Within vdW-DF2, trigonal ZrHfS<sub>3</sub>Te [P3m1, #156] is found to have a formation energy of -1.54 eV/atom.
double perovskite Ba2ScTaO6 [Fm-3m] was studied in DD-r2SCANH, where its calculated smallest direct gap equals 5.354 eV. Experiment gives Ba2ScTaO6 (Fm-3m) a band gap of 4.66 eV (powder, diffuse reflectance).
Within vdW-DF-cx, rhombohedral CaPdH<sub>2</sub> [R-3m, #166] is found to have a lowest optical phonon at the zone centre (negative if imaginary) of 135.1 cm⁻¹.
Within DFT-PBEsol, rhombohedral Ba<sub>4</sub>N<sub>2</sub>HBr [R-3m, #166] (+1.5% (0001) biaxial strain, out-of-plane dimension fixed) is found to have an energy relative to the unstrained cell of 3.347 meV/atom and a mean in-plane stress, positive in tension of 1.361 GPa.
tetragonal Y<sub>2</sub>ZnAlC [P4/mmm, #123] was studied in DFT (r2SCAN), where its volume equals 19.4 Å³/atom.
Within hybrid DFT (HSE06), CsBa2TaO5 [Immm] (on the lattice of RbBa2TaO5) is found to have a calculated band gap of 4.58 eV.
CdZn3Se3Te [P3m1] (+1.5% uniaxial strain along [11-20], other dimensions held) was studied in SevenNet-0 (machine-learned potential) (remark: without LO-TO splitting), where its highest zone-center phonon equals 200 cm-1.
Within DFT (LDA), cubic CuLi [Pm-3m, #221] (remark: without LO-TO splitting) is found to have a highest zone-center phonon of 421 cm-1.
SrRh3Sn2 [P6mm] was studied in PET-OMat-S (machine-learned potential), where its formation energy equals -0.55 eV/atom.
Within DFT-PBEsol, rhombohedral Zr<sub>3</sub>Mg<sub>2</sub> [R-3m, #166] is found to have a volume of 21.6 Å³/atom.
tetragonal YPd<sub>5</sub>Sn [P4/mmm, #123] was studied in HISS, where its density of states within about 0.2 eV of the Fermi level equals 0.151 states/eV per atom.
rhombohedral Cs<sub>2</sub>AuCl [R3m, #160] was studied in PET-MAD-S 1.6 (machine-learned potential), where its bulk modulus equals 12 GPa.
orthorhombic Ba<sub>3</sub>CaBe<sub>2</sub>N<sub>4</sub> [Amm2, #38] was studied in hybrid DFT (HSE06), where its formation energy equals -0.70 eV/atom.
Within PET-OMAD-S (machine-learned potential), tetragonal HfTaZnGa [I-4m2, #119] is found to have a bulk modulus of 141 GPa.
Within r2SCAN+D3(BJ), monoclinic SrN<sub>3</sub>Br [P2<sub>1</sub>/m, #11] is found to have a static dielectric constant of 8.3.
Within DFT-PBEsol, monoclinic Au<sub>3</sub>Ag<sub>2</sub> [C2/m, #12] ((001) in-plane biaxial strain of +2.4%) (remark: doubtful) is found to have an energy relative to the unstrained cell of 6.787 meV/atom.